YRh (No. 11) was studied in HSE12+SOC, where its atomic volume equals 21 Å^3/atom. In experiments on YRh (Pm-3m), the volume is 19.77 Å³/atom (diffraction). Pt2NiAl3 (No. 160) was studied in SevenNet-l3i5 (machine-learned potential), where its heat of formation equals -0.6 eV atom⁻¹.